Simulation summary

Q: What does vdW-DF-C09 give for orthorhombic NiPtCoFe in No. 25?
A: The magnetic moment per atom is 1.36 μ_B/atom.
Measurements on Fe0.25Co0.25Ni0.25Pt0.25 (alloy, Fm-3m) find a saturation moment per atom of 1.464 μB (magnetization isotherm at 50 K).

Task: estimate the MACE-MPA-0 (machine-learned potential) result for tetragonal ZrSrO2Se in No. 123.
Answer: arithmetic mean of the Voigt and Reuss shear moduli 50.76 GPa, isotropic Young's modulus in the Voigt–Reuss–Hill (VRH) scheme 130.1 GPa, elastic stiffness coefficient c11 229.5 GPa, elastic stiffness coefficient c12 88.29 GPa, elastic stiffness coefficient c13 34.61 GPa and elastic stiffness coefficient c33 152.6 GPa

Task: estimate the WC result for marcasite-type ruthenium diarsenide in No. 58 (+1% axial strain in the [010] direction).
Answer: volume 17.1 Å3/atom
In experiments on unstrained RuAs2 (Pnnm), the volume is 16.61 Å³/atom (diffraction).

Q: What does GGA-PBE give for monoclinic Hg2BaSi2Se7 in No. 7?
A: The average electron effective mass is 0.29 m0.

Task: estimate the DFT-LDA result for monoclinic palladium dibromide (PdBr2) in No. 15 (+2.4% shear deformation between [001] and [010]) (remark: doubtful: the gap is so narrow that the bands may be inverted).
Answer: hole effective mass (harmonic mean over directions) 1.109 m0

Task: estimate the GGA-PBE result for monoclinic VTiTa2C4 in No. 12 (+2.4% axial strain in the [010] direction).
Answer: average DOS within approximately ±0.2 eV of the Fermi level 0.434 states/eV per atom, energy relative to the unstrained structure 8.971 meV atom⁻¹ and uniaxial stress (tension positive) 11.34 GPa

Q: What does r²SCAN give for trigonal Au6Cs4S5 in No. 157 (+1% axial strain in the [0001] direction) (remark: without LO-TO splitting)?
A: The highest phonon wavenumber at q = 0 (without LO–TO splitting) is 350 cm⁻¹.

Q: What does vdW-DF-C09 give for SnSeTe in P63mc (at 1 GPa)?
A: The average DOS within approximately ±0.2 eV of the Fermi level is 0.616 states/eV per atom.

Q: What does DFT-LDA give for trigonal Cu2AuBr3 in No. 156 (using the AuCu2Cl3 cell parameters)?
A: The computed band gap is 0.27 eV.

Q: What does GGA-PBEsol give for monoclinic TaSi2C3 in No. 8?
A: The computed band gap is 0.00 eV.

Q: What does GGA-PBEsol give for monoclinic Sn4S5Se3 in No. 8 (remark: doubtful)?
A: The hole effective mass (harmonic mean over directions) is 0.547 m0.

Task: estimate the GGA-PBEsol result for CuZr in Cm (+1% biaxial strain in the (001) plane).
Answer: volume 17.0 Å3/atom